B32 lithium aluminide, -3% uniaxial strain along [111] / r2SCAN / energy difference ΔE with respect to the unstrained lattice: 6.187 meV/atom / uniaxial tensile stress (negative in compression): -4.481 GPa
L12 scandium trialuminide, +2.4% biaxial strain in the (111) plane, other dimensions held / PBEsol / average nearest-neighbour interatomic distance: 2.902 Å / shortest center-to-vertex distance in the Sc coordination polyhedron: 2.902 Å / longest Sc bond length in the first coordination shell: 2.948 Å
A15 Nb3In / r2SCAN / cell parameter a: 5.309 Å / D_calc: 8.732 g/cm3 / average nearest-neighbour interatomic distance: 2.733 Å; vs experiment: a = 5.3 Å (powder)
YScInN3 in P3m1 / B3LYP / calculated band-gap energy: 2.7 eV
C15 CaPt2 / PBEsol / room-temperature resistivity: 26 micro-ohm cm
ZnSe (zinc selenide) in Cmc21 / PET-OMAD-S (machine-learned potential) / θ_D from elastic constants: 274.8 K; vs experiment: ZnSe (F-43m): Debye temperature 271 K (calorimetric, low-temperature heat capacity)
WAlN2 (tungsten aluminum nitride) in P3m1 / PET-OMat-S (machine-learned potential) / incompressibility: 235 GPa
Ta-W-Ti-Ru compound TaWTiRu in F-43m / MACE-MPA-0 (machine-learned potential) / lowest q = 0 optical phonon frequency ν_opt (minus sign if imaginary): 129.2 cm-1